Computed values

compound & symmetry & case & method & remark & result & measured \\
\hline
rhombohedral CaTiO$_3$ & R$\bar{3}$ & (10$\bar{1}$1) slab, film thickness 4.4 Å & HSE06 & - & avg. NN distance r$_{NN}$ 1.901 angstrom; film thickness t from the outermost nuclear positions 3.621 angstrom; min. internuclear distance 1.745 angstrom & - \\
trigonal Ga$_2$AlP$_2$As & P3m1 & tin replacing phosphorus (site 3 of 4), 1 out of 12 & HSE06 & - & computed widest band gap in the vicinity of the Fermi level 1.456 eV; computed energy gap between occupied and unoccupied states 0.000 eV & - \\
rhombohedral Ga$_6$AlAsSb$_6$ & R3m & - & HSE06 & - & density of states N(E) averaged over approximately E$_F$ ± 0.4 eV 0.029 states/eV per atom & - \\
HfNiSi3 & Cmmm & (100) surface, 3.9 Å film & PBEsol & - & computed energy band gap 0.0 eV & - \\
tetragonal TaPd$_{14}$Cu & P4/mmm & iron replacing palladium (site 3 of 5), 1 out of 28 & r²SCAN & - & unit-cell parameter a 5.543 angstrom; unit cell dimension c 7.699 angstrom; average distance from the impurity site to the 12 nearest atoms 2.752 angstrom; volume change per atom -0.391 % & - \\
HoNi4Au & F-43m & Lu substituting for Ho, 1 in 4 & vdW-DF-cx+U+SOC & - & density of states N(E) averaged over approximately E$_F$ ± 0.4 eV 1.182 states/eV per atom; net spin magnetisation per cell 11.29 μB; highest spin moment of any atom 3.858 μB; maximum absolute local orbital moment 3.684 μB & - \\
monoclinic ordered Cs$_{0.25}$Li$_{0.75}$Ta$_{0.5}$Nb$_{0.5}$S$_3$ & C2/m & - & PBEsol & - & computed energy band gap 0.0 eV & - \\
PtAgBi2O6 & R3 & N substituting for O (4-fold site), 1 in 18 & PBEsol & - & unit-cell parameter a 5.713 angstrom; unit cell dimension c 15.32 angstrom; average distance from the impurity site to the 4 nearest atoms 2.173 angstrom; volume change per atom -0.004 % & - \\
tausonite (SrTiO$_3$) & - & platinum replacing titanium, 1 out of 8 & HSE06 & doubtful: it includes the strain energy of another functional's geometry & substitution energy E$_{sub}$ 8.6 eV & - \\
tetragonal MnRh$_5$ & P4/mmm & neutral manganese monovacancy, 48-atom supercell & PBEsol & - & density of states N(E) averaged over approximately E$_F$ ± 0.4 eV 1.206 states/eV per atom; degree of spin polarisation around E$_F$ 1.82 %; net spin magnetisation per cell 2.602 μB; highest spin moment of any atom 2.679 μB & - \\
rhombohedral Na$_5$HCl$_4$ & R$\bar{3}$m & - & PBEsol & - & ε$_s$ 8 & - \\
monoclinic SrSnS$_2$ & P2$_1$/m & (010) slab, film thickness 10.4 Å & PET-OMat-S (machine-learned potential) & - & surface formation energy 0.5 J/m² & - \\
tetragonal Sc$_2$IrAg & P4/mmm & ruthenium replacing iridium, 1 out of 8 & SevenNet-l3i5 (machine-learned potential) & - & substitution energy E$_{sub}$ 0.7 eV & - \\
Mg2GeO4 & Fd-3m & - & HSE06 & - & electron effective mass m* 0.35 m₀ & - \\
D024 ZrPd3 & P63/mmc & - & PBEsol & - & atomic volume 16 Å3/atom & volume 15.74 Å³/atom (diffraction) \\
orthorhombic V$_2$WSi$_6$ & C222 & neutral tungsten monovacancy, 36-site supercell, all Δμ = 0 relative to the elemental phases & rev-vdW-DF2 & doubtful: it includes the strain energy of another functional's geometry & defect formation energy 2.4 eV & - \\
monoclinic ordered Mg$_{0.5}$Zn$_{0.5}$Ge$_2$O$_5$ & C2 & - & r²SCAN & - & computed energy band gap 2.8 eV & - \\
cubic HfRh$_2$Zn & Fm$\bar{3}$m & gold replacing rhodium, 1 out of 16 & PBEsol & - & density of states N(E) averaged over approximately E$_F$ ± 0.4 eV 0.418 states/eV per atom & - \\
orthorhombic MgNb$_2$S$_4$ & Pnnm & (100) slab, film thickness 8.6 Å & MACE-MPA-0 (machine-learned potential) & - & surface formation energy 1.2 J/m² & - \\
tetragonal Ca$_2$ZnGa$_3$Al$_4$ & P$\bar{4}$m2 & neutral gallium interstitial, 30-site supercell, all Δμ = 0 relative to the elemental phases & vdW-DF2 & doubtful: it includes the strain energy of another functional's geometry & defect formation energy 3.1 eV & - \\
monoclinic HfSSe & C2/m & two-dimensional crystal, 1 ML & r2SCAN+D3(BJ) & - & energy of cleavage 0.3 J/m² & - \\
monoclinic ordered Hg$_{0.125}$Zn$_{0.875}$S$_{0.875}$Te$_{0.125}$ & Pm & - & MACE-MPA-0 (machine-learned potential) & - & enthalpy of formation -0.7 eV per atom & - \\
tetragonal TiV$_2$Pt$_9$ & P4/mmm & zirconium replacing vanadium, 1 out of 8 & MACE-MPA-0 (machine-learned potential) & - & substitution energy E$_{sub}$ -2.0 eV & - \\
orthorhombic CaO$_2$ & Pna2$_1$ & (100) slab, film thickness 7.0 Å & HSE06 & - & computed direct band gap 4.169 eV & - \\
rhombohedral CsRb$_2$Ag$_3$As$_2$ & R$\bar{3}$m & neutral rubidium-on-cesium antisite, 32-site supercell, all Δμ = 0 relative to the elemental phases & HSE06 & doubtful: it includes the strain energy of another functional's geometry & defect formation energy 0.1 eV & - \\
monoclinic MgV$_2$Cl$_6$ & C2/m & - & LDA & not the ground state; doubtful & electron effective mass m* 2.03 m₀ & - \\
tetragonal CaTaPd$_6$ & P4/mmm & neutral tantalum monovacancy, 32-site supercell, all Δμ = 0 relative to the elemental phases & OFR2 & doubtful: it includes the strain energy of another functional's geometry & defect formation energy 3.9 eV & - \\
orthorhombic Ca$_2$Ir$_2$Ga & Immm & (100) slab, film thickness 6.0 Å & r²SCAN & - & surface formation energy 1.3 J/m² & - \\
Cs3Li3As2 & R-3m & neutral Li vacancy, 32-atom cell & r²SCAN & - & average displacement of first-nearest-neighbor atoms away from the defect site 0.175 angstrom; largest displacement of a host atom 0.177 angstrom & - \\
PtAuGa$_2$ & - & (110) slab, ca. 9 Å thick, in the ordered crystal's own setting & MS1 & - & density of states N(E) averaged over approximately E$_F$ ± 0.2 eV 0.314 states/eV per atom & - \\
orthorhombic NbCo & Pnma & (001) slab, film thickness 5.0 Å & PBEsol & - & work function φ 4.2 eV & - \\
geikielite (MgTiO$_3$) & R$\bar{3}$ & tellurium replacing titanium, 1 out of 8 & TPSSh & - & computed widest band gap in the vicinity of the Fermi level 2.599 eV; computed energy gap between occupied and unoccupied states 2.599 eV & undoped MgTiO3 (geikielite, R-3): band gap 3.7 eV \\